Computed values

Formula; Symmetry; Case; Method; Remark; Result; expt.
MgLiVO4; Cmcm; -; PBEsol; -; static dielectric constant ε0 9.4; static permittivity 9.1 (microwave dielectric measurement)
YAlCl6; C2; -; DD-r2SCANH+SOC; -; calculated smallest valence-to-conduction band gap at the same k-point 7.981 eV; -
VWAl; Cmcm; -; HSE06; -; minimum optical phonon frequency ω_min at the Γ point (imaginary modes negative) 81.67 cm-1; -
In4AlN5; R3m; -4.5% uniaxial deformation along [1-100], cell otherwise fixed; r²SCAN; -; minimum optical phonon frequency ω_min at the Γ point (imaginary modes negative) 50.81 cm-1; -
Cs2KZrOCl5; I4mm; -; HSE06; without LO-TO splitting; ω_max(Γ) 846 cm-1; -
Cu2HgPbSe2Te2; Fmm2; -; HSE06; -; calculated bandgap energy 0.00 eV; -
delafossite silver aluminum oxide; R-3m; (10-10)-plane biaxial strain: +1.5%, cell clamped out of plane; r²SCAN; -; "strain energy Es 6.767 meV/atom; mean in-plane normal stress in the tension-positive convention 6.613 GPa"; -
CdZn7S5Se3; P3m1; -; PET-OMat-S+D3(BJ) (machine-learned potential); -; formation enthalpy -0.75 eV per atom; -
Mg5CdPt4Au2; I4/mmm; -; r²SCAN; -; mean atomic volume 16.4 A^3/atom; -
Fr2Rb6Te3Se; Fmm2; -; HSE06; -; calculated smallest valence-to-conduction band gap at the same k-point 2.443 eV; -
Ga3NAs2; P3m1; +2.4% biaxial strain in the (10-10) plane; LDA; without LO-TO splitting; ω_max(Γ) 557 cm-1; -
K2CaMg2Te4; C2/m; -; PBEsol; -; elastic-constant Debye temperature TD 178.3 K; -
La2Au3Cu; Pmm2; -; r2SCAN+D3(BJ); doubtful: it includes the strain energy of another functional's geometry; formation enthalpy -0.74 eV per atom; -
Zr3In; Pm-3n; -; WC; -; density of states N(E) averaged over approximately EF ± 0.2 eV 1.155 states/eV per atom; -
Zr8In; I4/mmm; -; PBEsol; -; mean atomic volume 22.0 A^3/atom; -
SnHgS2; C2; -; r²SCAN; doubtful: it relaxed to a cell whose proportions differ from the given one's by over 8%; mean atomic volume 25.4 A^3/atom; -
Sr2CaPbTe4; P2/m; -; r²SCAN; -; formation enthalpy -1.61 eV per atom; -
KLuSe2; P-3m1; -; r²SCAN; -; "minimum optical phonon frequency ω_min at the Γ point (imaginary modes negative) 81.00 cm-1; average ε∞ 4.967; long-wavelength refractive index n∞ averaged over polarisation directions 2.229; birefringence (ne − no) -0.288"; -
V8Pd; I4/mmm; at 3 GPa; r²SCAN; -; "a-axis length 8.845 angstrom; lattice constant c 3.034 angstrom; ρ 7.190 g/cm³; average nearest-neighbor distance 2.535 angstrom"; -
Sr2AgAl; Amm2; -; r²SCAN; -; room-temperature resistivity 35.1 μΩ cm; -
Zr5Te; C2/m; -; r2SCAN+SOC; -; density of states N(E) averaged over approximately EF ± 0.2 eV 0.972 states/eV per atom; -
L12 Ni3Ge; -; -; PBEsol; -; minimum optical phonon frequency ω_min at the Γ point (imaginary modes negative) 171.5 cm-1; -
Ta4AlSi; I422; -; r2SCAN-L; -; mean atomic volume 16.5 A^3/atom; -
TaMoCo2; Pmmm; -; PBEsol; -; calculated bandgap energy 0.00 eV; -
RhCuAg3; Cm; -; PBEsol; -; "longitudinal sound speed in the polycrystalline material 4.366 km s⁻¹; transverse wave speed cT in a polycrystalline solid 1.971 km s⁻¹; elastic-constant Debye temperature TD 268.4 K"; -
Hf3GeO8; I-42m; -; r2SCAN+D3(BJ); -; "average ε∞ 4.519; long-wavelength refractive index n∞ averaged over polarisation directions 2.126; birefringence (ne − no) -0.076"; -
ZrRuFeSn; F-43m; -; r²SCAN; -; minimum optical phonon frequency ω_min at the Γ point (imaginary modes negative) 194.2 cm-1; -
Fe2AlGa3O8; R-3m; -; r²SCAN; "not the ground state; doubtful: the run may have ended in a false, metastable or unconverged electronic or spin state"; "density of states N(E) averaged over approximately EF ± 0.4 eV 0.391 states/eV per atom; spin polarization near the Fermi level -99.08 %"; -
NbW3; Immm; external pressure of 8 GPa; r²SCAN; -; "a-axis length 3.165 angstrom; b-axis length 4.481 angstrom; lattice constant c 8.969 angstrom; ρ 16.83 g/cm³; average nearest-neighbor distance 2.731 angstrom"; -
Pd4CuGaAs; P4/mmm; -; PBEsol; without LO-TO splitting; ω_max(Γ) 232 cm-1; -
beta-HgS; F-43m; +1.2% shear strain between [110] and [001]; PBEsol; without LO-TO splitting; ω_max(Γ) 172 cm-1; HgS (F-43m): highest zone-centre phonon 177 cm⁻¹ (film, optical spectra)
Hf3ZrC2N2; P4/mmm; -; r²SCAN; -; density of states N(E) averaged over approximately EF ± 0.2 eV 0.208 states/eV per atom; -